Simulation summary

* MgAuBi (No. 194): TASK density of states within about 0.2 eV of the Fermi energy 0.375 states/eV per atom
* B$_6$Bi (No. 166): DFT-PBEsol calculated bandgap energy 0.76 eV
* gray As (R-3m): r²SCAN+rVV10 (remark: doubtful: the k-mesh, or the interpolation on it, may be too coarse) density of states within about 0.2 eV of the Fermi energy 0.082 states/eV per atom
* Fe$_4$O$_5$ (No. 63): DFT-HSE06 (remark: not the ground state) cell volume per atom 9.9 Å^3/atom [observed: volume = 9.94 Å³/atom (diffraction)]